WC run on Ag1 Cu1 In1 Pt1 (space group Pmmm) finished: volume = 15.8 Å³/atom
DFT (PBEsol) run on C2 In1 Nb1 (space group P6_3mc) finished: volume = 15.1 Å³/atom
DFT (LDA) run on Cd3 S4 Zn1 (space group P-43m), under an applied pressure of 6 GPa finished: volume = 21.1 Å³/atom
DFT (PBEsol) run on Au1 Cl6 Cu5 (space group P3m1) finished: volume = 19.4 Å³/atom
PET-MAD-S 1.6+D3(BJ) (machine-learned potential) run on C2 Si1 Zr1 (space group R3m), +0.75% uniaxial strain parallel to [0001] finished: volume = 13.3 Å³/atom
PET-OMAD-S (machine-learned potential) run on willemite-II silicon nitride, -1.5% uniaxial strain parallel to [001] finished: volume = 9.6 Å³/atom [measured: unstrained Si3N4 (P63/m): volume = 10.39 Å³/atom (200 K, diffraction)]
DFT (LDA) run on As4 Cu3 Mg3 (space group P-43m) finished: volume = 19.3 Å³/atom
DFT (r2SCAN) run on strontium carbide-II finished: volume = 19.3 Å³/atom [measured: volume = 19.25 Å³/atom (diffraction)]